With r2SCAN, we obtain for tetragonal SmCuP2 (I4/mmm, No. 139) a formation energy per atom of -0.97 eV/atom.
With HSE06, we obtain for HfPS (C2/m) a formation energy per atom of -1.29 eV/atom.
Calculations on monoclinic Mn2CoRhAs2 (Pm, No. 6) with r2SCAN yield a formation energy per atom of -0.40 eV/atom.
Calculations on orthorhombic CaIn2Cl4 (Pbam, No. 55) with r2SCAN yield a formation energy per atom of -1.73 eV/atom.
With r2SCAN, we obtain for monoclinic La3Mn2S6Cl (P21, No. 4) a formation energy per atom of -2.01 eV/atom.
Calculations on Ga2Te5 (I4/m) with r2SCAN+rVV10 yield a formation energy per atom of -0.29 eV/atom.
In the lab, MnTe (P63/mmc) shows a formation enthalpy of -109 kJ/mol, or -0.563 eV per atom (at 298 K, from electromotive forces at 300–450 K). With r2SCANh, we obtain for zinc blende MnTe a formation energy per atom of -0.73 eV/atom.
In experiments on As4S4 (P21/c), the formation enthalpy is -138.1 kJ/mol, or -0.1789 eV/atom (298.15 K, derived from fluorine bomb calorimetry). Calculations on α-As4S4 with r2SCAN+rVV10 yield a formation energy per atom of -0.14 eV/atom.
Calculations on Chevrel phase LuMo6S8 with r2SCAN yield a formation energy per atom of -1.03 eV/atom.
With PBEsol, we obtain for cubic Nb3Mn3C (Fd-3m, No. 227) a formation energy per atom of -0.29 eV/atom.
With r2SCAN, we obtain for tetragonal CuHg2BS4 (I-4, No. 82) a formation energy per atom of -0.31 eV/atom.
Calculations on SrCuZn3 (Cmcm) with r2SCAN yield a formation energy per atom of -0.18 eV/atom.
Calculations on Ta4AlC3 MAX phase with r2SCAN yield a formation energy per atom of -0.66 eV/atom.
With r2SCAN, we obtain for orthorhombic NbV2P (Cmcm, No. 63) a formation energy per atom of -0.79 eV/atom.
Calculations on zinc blende ZnPo with r2SCAN+rVV10 yield a formation energy per atom of -0.27 eV/atom.
With r2SCAN, we obtain for cubic Ti4O3N (Pm-3m, No. 221) a formation energy per atom of -2.38 eV/atom.